Simulation summary

| Crystal | Symmetry | Case | Method | Remark | Result | measured |
|---|---|---|---|---|---|---|
| F₆NNbO | No. 199 | - | HSE06 | - | calculated Eg^dir 5.47 eV | - |
| samarium bismuth oxide (SmBi₃O₆) | No. 146 | - | a model fitted to full electron-phonon transport (PBEsol, on bands fitted to HSE06's) | - | n-type PF_max (averaged over directions, model fitted to full electron-phonon matrix elements) 7.7 μW/(cm K²) | - |
| tin monoxide (SnO) | No. 159 | - | HSE06, on the structure from r2SCAN+rVV10 | - | ion-clamped dielectric constant from the HSE06 hybrid functional 6.07 | - |
| rubidium copper selenide (Rb₂Cu₃Se₃) | No. 63 | (021) face | r2SCAN+rVV10 | - | surface energy γ 0.25 J/m^2 | - |
| HgSb2 | P-3m1 | (01-11) surface | r2SCAN+rVV10 | perhaps lowered by a distortion | surface energy γ 0.43 J/m^2 | - |
| neodymium lutetium scandium oxide (NdLuSc₂O₆) | No. 31 | - | r2SCAN | - | shear modulus G 88 GPa; Young modulus 228 GPa | - |
| iron cobalt silicide (FeCo₂Si₆) | No. 139 | (102) face | r2SCAN | - | surface energy γ 1.73 J/m^2 | - |
| boron monosulfide (BS) | No. 164 | - | optB86b-vdW | - | cell volume per atom 13.9 Å^3/atom | - |
| neodymium nickel tantalum oxide (Nd₃Ni₂TaO₉) | No. 14 | - | r2SCAN+U | - | Young modulus 191 GPa | - |
| Ti3N2Se | P63/mmc | - | r2SCAN | - | net spin moment 0.00 μB/atom | - |
| Br₄Ca₃CdTe₂ | No. 160 | - | HSE06+D3 | - | calculated Eg^dir 2.75 eV; crystallographic density Dx 4.44 g cm⁻³; decomposition energy (negative if stable) 42 meV atom⁻¹ | - |
| Ag₄Au₂Pd₄Po₄Te₇ | No. 12 | - | r2SCAN+rVV10 | - | electron mean free path–resistivity product λρ_0 20.7 10⁻¹⁶ Ω m²; best-axis resistivity scaling figure of merit ρ0 × λ 19.3 10⁻¹⁶ Ω m²; resistivity times electron mean free path along the axis where the product is largest 22.8 10⁻¹⁶ Ω m²; transport spin polarization (negative if minority spins dominate) 0.00 % | - |
| In₂Ni₂O₈ScSn | No. 12 | double counting: following, bands: r2scan, kelvin: 600, wavelength: 5000 | r2SCAN+DMFT at 600 K with no U on the anions, paramagnetic | - | DMFT energy of the lowest plasmon for the most conductive or the average polarisation 1.26 eV | - |
| calcium cobalt titanium oxide (CaCoTi₂O₆) | No. 146 | - | r2SCAN+U | - | calculated band gap Eg 3.29 eV | - |
| magnesium antimonide (MgSb₂) | No. 14 | - | r2SCAN+rVV10 | - | formation energy from the elements -0.20 eV/atom | - |
| intermetallic YMnCo₄ | No. 186 | - | phonons alone in PBEsol, with the spins held in order, at 300 K | - | resistivity due to electron-phonon scattering at 300 K 56.76 μΩ·cm; phonon-limited electron mean free path at 300 K 4.2 nm | - |
| ZrCu | Pm-3m | - | r2SCAN | - | RMS Fermi velocity vF,rms 5.24 10⁵ m/s; unscreened plasma frequency along a 4.60 eV; Drude plasma frequency for E ∥ b 4.60 eV; ħω_p,c 4.60 eV | - |
| sodium barium phosphide (NaBaP) | No. 189 | - | r2SCAN+rVV10 | - | net spin moment 0.00 μB/atom | - |
| niobium technetium nickel boride (Nb₅TcNi₂B₆) | No. 8 | (100) face, no spin | PBEsol | - | surface energy γ 3.37 J/m^2 | - |
| strontium tantalum oxide (SrTa₄O₈) | No. 160 | - | r2SCAN | - | formation energy from the elements -2.62 eV/atom | - |
| Cs3KO | P63/mmc | - | PBEsol | - | net spin moment 0.00 μB/atom | - |
| beta-manganese dioxide | - | - | HSE06 | - | largest local moment 2.53 Bohr magnetons; magnetization 0.00 T; magnetic energy difference ΔE = E_other − EFM (lowest-energy other order) -30 meV per magnetic atom | ordered moment 2.34 μB (rutile, for Mn, neutron scattering) |
| Bi4Ti3O12 | Aea2 | - | r2SCANh | - | cell volume per atom 12.8 Å^3/atom | Bi4Ti3O12 (Fmmm): volume 12.97 Å³/atom (diffraction) |
| S₃SbSc | No. 160 | - | vdW-DF-cx | - | net spin moment 0.00 μB/atom | - |
| Cr₂H₃NaO₁₀Zn₂(111̄) | No. 12 | no spin | r2SCAN+rVV10 | may be polar | surface energy γ 0.76 J/m^2 | - |
| AlCuSeTe | No. 9 | carriers: electrons | a model fitted to full electron-phonon transport (PBEsol, on bands fitted to HSE06's, with spin-orbit coupling) | - | n-type PF_max (averaged over directions, model fitted to full electron-phonon matrix elements) 12 μW/(cm K²) | - |
| YMg2 | Fd-3m | - | r2SCAN | - | RMS Fermi velocity vF,rms 3.73 10⁵ m/s; unscreened plasma frequency along a 3.77 eV; Drude plasma frequency for E ∥ b 3.77 eV; ħω_p,c 3.77 eV | - |
| As₄Cl₆Cs₃F₇O | No. 1 | - | HSE06 | - | calculated band gap Eg 5.09 eV | - |
| BeAlBS4 | I-4 | temperature: 300, grain: 20 | Boltzmann equation in PET-MAD, on a structure that the potential relaxed and DFT didn't | - | wave-like tunneling fraction of κL at 300 K from the Boltzmann transport equation with a machine learning potential 0.23 %; proportion of heat-carrying phonon scattering due to 4-phonon interactions at 300 K (Peierls-Boltzmann equation, machine-learning force field) 3.2 %; cutoff MFP giving half of the total lattice thermal conductivity at 300 K by the BTE with a machine-learned force field 146.5 nm; aa component of the lattice thermal conductivity tensor at 300 K (phonon Boltzmann equation, ML interatomic potential) 28.29 W/m·K; κph,b (300 K, MLIP + BTE) 28.29 W/m·K; c-axis κ_lat at 300 K from Boltzmann transport with a machine-learned force field 39.21 W/m·K | - |
| Bi₆O₁₂Te | No. 12 | - | r2SCAN | - | net spin moment 0.00 μB/atom | - |
| copper germanide (Cu₇Ge₂) | No. 189 | - | r2SCAN | - | ⟨ε2^inter⟩ (λ = 800–2500 nm) 62.5; ⟨σ_abs⟩/V over the 700–1350 nm band for a small sphere in H₂O 2.8 μm² per μm³; ⟨σ_abs⟩/V over the 400–700 nm band for a small sphere in H₂O 17.6 μm² per μm³ | - |
| Cu(CO2)(BF4) | C2 | - | r2SCAN+U+rVV10 | - | crystallographic density Dx 2.33 g cm⁻³; decomposition energy (negative if stable) 84 meV atom⁻¹ | - |